Calculated properties

According to the study of doping limits (r²SCAN, against HSE06's band edges), Li₂BaGeTe₄ [#121] has a CBM energy minus n-type Fermi-level pinning energy of -0.26 eV.
At the PBEsol level, the (107) facet of ReAg$_{6}$Al$_{2}$ [I4/mmm, #139] shows a surface energy σ of 1.29 J m⁻².
At the r²SCAN+rVV10 level, In$_{9}$Se$_{8}$ [R-3m, #166] shows a cell volume per atom of 31.4 Å^3/atom.
At the r²SCAN level, Sr$_{2}$CuVO$_{6}$ [Fm-3m, #225] shows a cell volume per atom of 11.3 Å^3/atom.
At the r²SCAN level, PdSn$_{2}$ [Cmce, #64] shows a ΔH$_{f}$ of -0.32 eV atom⁻¹. Experimentally, PdSn2 (I41/acd) has a formation enthalpy of -150 kJ/mol (at 300 K, by direct drop calorimetry).
According to r²SCAN, Ag$_{4}$(SO$_{4}$)Te [P2$_{1}$3, #198] has a calculated electronic band gap of 1.26 eV.
At the r²SCAN level, Re$_{5}$CN [P-3m1, #164] shows a shear modulus of 245 GPa and a Young's modulus E of 614 GPa.
According to r²SCAN, GeSi$_{2}$N$_{4}$ [I-42d, #122] has a calculated electronic band gap of 3.85 eV.
According to r²SCAN, the (010) facet of Zn$_{12}$ScZrTi$_{4}$O$_{7}$N$_{11}$ [Pc, #7] has an E$_{ad}$ (intact CH$_{4}$, r2SCAN) of -0.46 eV.
At the r²SCAN level, Rb$_{2}$Ti$_{2}$O$_{5}$ [Pbam, #55] shows a density ρ of 4.32 g/cm3, a formation energy ΔE$_{cp}$ relative to the most competing phases of 107 meV per atom and an energy of cohesion of 5.58 eV atom⁻¹.
At the r²SCAN level, the (21-37) surface of ScTi2Tc4 [R-3m] shows a WF of 3.87 eV.
At the G0W0 with spin-orbit coupling level, K2Nb2MoO6 [Amm2] shows a calculated electronic band gap of 1.93 eV.
According to r²SCAN, Ba$_{8}$Ca$_{2}$V$_{6}$O$_{25}$ [P3, #143] has a density ρ of 4.53 g/cm3, a formation energy ΔE$_{cp}$ relative to the most competing phases of 37 meV per atom and an energy of cohesion of 6.02 eV atom⁻¹.
According to r²SCAN, Sn$_{5}$As$_{6}$ [P-3m1, #164] has a density ρ of 5.93 g/cm3, a formation energy ΔE$_{cp}$ relative to the most competing phases of 128 meV per atom, an energy of cohesion of 2.99 eV atom⁻¹ and a DOS(E$_{F}$) of 0.35 per eV per atom.
At the r²SCAN level, Zr$_{2}$VMnGe$_{2}$ [P-4m2, #115] shows a largest site-resolved magnetic moment of 3.33 Bohr magnetons, a volume magnetization μ$_{0M}$ of 0.00 T and a magnitude of the spin polarization at the Fermi level of 0.00 %.
At the r²SCAN level, LaO [P3m1, #156] shows a density ρ of 7.41 g/cm3, a formation energy ΔE$_{cp}$ relative to the most competing phases of 29 meV per atom, an energy of cohesion of 6.43 eV atom⁻¹ and a DOS(E$_{F}$) of 0.50 per eV per atom.
At the the study of doping limits (r²SCAN, against HSE06's band edges) level, Sn2GeO6 [P-421m] shows a CBM energy minus n-type Fermi-level pinning energy of -1.98 eV and a p-type doping limit relative to the valence band maximum of 1.24 eV.
At the HSEsol level, Cd$_{16}$Zn$_{15}$InNTe$_{31}$ [Cm, #8] shows a calculated electronic band gap of 1.36 eV.
According to r²SCAN, MoGaAl [Cmcm, #63] has a ΔH$_{f}$ of -0.24 eV atom⁻¹.
According to HSE06, beta-RbNdMo$_{2}$O$_{8}$ (remark: 4f levels left out) has a calculated electronic band gap of 5.11 eV.
At the r²SCAN+rVV10 level, Sn$_{3}$O$_{4}$ [P4$_{2}$/mbc, #135] shows a bulk modulus K of 69 GPa.
At the optB86b-vdW level, In3Mo2S7 [P-6] shows a ΔH$_{f}$ of -0.72 eV atom⁻¹.
At the r²SCAN level, Lu2Hf3N6 [C2/m] shows a density ρ of 11.02 g/cm3, a formation energy ΔE$_{cp}$ relative to the most competing phases of 22 meV per atom and an energy of cohesion of 7.06 eV atom⁻¹.
According to r²SCAN, LiNi$_{2}$Si [Fm-3m, #225] has a cell volume per atom of 10.3 Å^3/atom.
According to r²SCAN, Ba$_{2}$P$_{2}$Se$_{6}$ [P2$_{1}$/c, #14] has a net magnetic moment μ of 0.00 μB per atom.
According to r²SCAN, Cu2SiS3 [P42/mnm] has a cell volume per atom of 18.2 Å^3/atom.
According to r²SCAN, Ni$_{6}$Pd$_{5}$Ge$_{6}$ [Cmm2, #35] has a cell volume per atom of 14.1 Å^3/atom.
At the the study of doping limits (r²SCAN+rVV10, against HSE06's band edges) level, TeS [P3$_{1}$21, #152] shows a p-type doping limit relative to the valence band maximum of -0.17 eV.
At the r²SCAN level, RuB [P-6m2] shows a ΔH$_{f}$ of -0.36 eV atom⁻¹.
At the HSE06 level, Ag3TaS4 [P-43m] shows a cell volume per atom of 29.1 Å^3/atom.
According to r²SCAN+U, CaNi3O6 [P6322] has a ΔH$_{f}$ of -1.41 eV atom⁻¹.
According to r²SCAN, Pb$_{2}$Sc$_{9}$N$_{6}$S$_{2}$ [P-3m1, #164] has a shear modulus of 85 GPa and a Young's modulus E of 205 GPa.